First-principles data

L12 Pd<sub>3</sub>Sn [Pm-3m, no. 221] | r²SCAN | volume 16.1 Å³/atom [observed: volume 15.61 Å³/atom (diffraction)]
PdGeTe [F-43m, no. 216] | SevenNet-l3i5 (machine-learned potential) | volume 22.7 Å³/atom
MgZnGeS<sub>4</sub> [I-4, no. 82] | r2SCAN+SOC | volume 21.8 Å³/atom
ordered In<sub>0.75</sub>Ga<sub>0.25</sub>Te<sub>0.5</sub>Se<sub>0.5</sub> [R3m, no. 160] | PET-MAD-S 1.6+D3(BJ) (machine-learned potential) | volume 30.9 Å³/atom